## Zr-Pd compound ZrPd3 (space group Pm-3m)
WC results
cell volume per atom: 16 Å³ per atom
experimental value: ZrPd3 (P63/mmc): volume 15.74 Å³/atom (diffraction)

## C49 TiSi2 (space group Cmcm)
DFT (LDA) results
cell volume per atom: 14 Å³ per atom
experimental value: TiSi2 (Fddd): volume 14.14 Å³/atom (diffraction)

## magnesium zinc oxide Mg5ZnO6 (space group P-3m1), at 20 GPa
PET-MAD-S 1.6+D3(BJ) (machine-learned potential) results
cell volume per atom: 8 Å³ per atom

## Pt2Ge2TeS (space group P21)
r2SCAN+SOC results
cell volume per atom: 19 Å³ per atom

## strontium iridium aluminum silicide Sr2Ir2AlSi (space group P4mm), -3% biaxial strain in the (001) plane
HSE12 results
cell volume per atom: 24 Å³ per atom

## GePb2Si2C4Sn (space group P1), +0.5% uniaxial strain along [001]
DFT-HSE06 results
cell volume per atom: 16 Å³ per atom

## thallium gallium aluminum arsenide Tl2Ga2AlAs5 (space group I-4m2)
PET-OMAD-S (machine-learned potential) results
cell volume per atom: 26 Å³ per atom

## KBa2BiO5 (space group Immm)
MACE-MPA-0 (machine-learned potential) results
cell volume per atom: 20 Å³ per atom